MACE-MPA-0 (machine-learned potential) predicts that Co6 Ni1 Ru1 [Pmm2, no. 25] has a mean atomic volume of 11.3 Å³/atom.
r²SCAN gives FrK2Hg3Sb2 [R-3m] a mean atomic volume of 35.0 Å³/atom.
AM05 predicts that Pd2 Sc3 Sn4 [P-6, no. 174] has a mean atomic volume of 20.7 Å³/atom.
r²SCAN predicts that ordered Hf0.8Ti0.2C [R-3m, no. 166] has a mean atomic volume of 12.0 Å³/atom.
PBEsol predicts that Al2 As6 Ga1 In3 [C222, no. 21] has a mean atomic volume of 25.4 Å³/atom.
As measured, AgAlSe2 (I-42d) has a volume of 23.83 Å³/atom (diffraction). PET-OMat-S (machine-learned potential) gives AgAlSe2 [Fdd2] a mean atomic volume of 25.3 Å³/atom.
MACE-MPA-0 (machine-learned potential) gives Cr1 Cu1 Pt6 [P4/mmm, no. 123] (P4/mmm atomic arrangement with 33% mixed pairs) a mean atomic volume of 14.9 Å³/atom.
rVV10 gives Mo1 Pt2 S6 [C2/m, no. 12] a mean atomic volume of 20.4 Å³/atom.
PET-MAD-S 1.6 (machine-learned potential) predicts that cubic SrTaO3 has a mean atomic volume of 13.0 Å³/atom.
As measured, unstrained AuCl3 (P21/c) has a volume of 26.81 Å³/atom (diffraction). rev-vdW-DF2 gives gold(III) chloride [P21/c, no. 14] (-0.5% (001) biaxial strain) a mean atomic volume of 25.8 Å³/atom.
PET-MAD-S 1.6 (machine-learned potential) predicts that Ta3In2S6 [R32] has a mean atomic volume of 21.5 Å³/atom.
r2SCAN+D3(BJ) predicts that ordered Al3Te3.5Se0.5 [Pm, no. 6] (at 2 gigapascals) has a mean atomic volume of 25.0 Å³/atom.
r²SCAN predicts that Al2 Fe1 In1 Rh4 [P4/mmm, no. 123] (remark: not the ground state) has a mean atomic volume of 14.1 Å³/atom.
PET-MAD-S 1.6 (machine-learned potential) predicts that As1 Au1 Sr1 [P-6m2, no. 187] (at 1 gigapascals) has a mean atomic volume of 24.4 Å³/atom.
TM predicts that C1 N1 Zr4 [Cmmm, no. 65] has a mean atomic volume of 16.5 Å³/atom.
HSE06 gives Cd1 In1 Li1 Se1 Te2 [P1, no. 1] (P1 atomic arrangement with 50% mixed pairs) a mean atomic volume of 31.5 Å³/atom.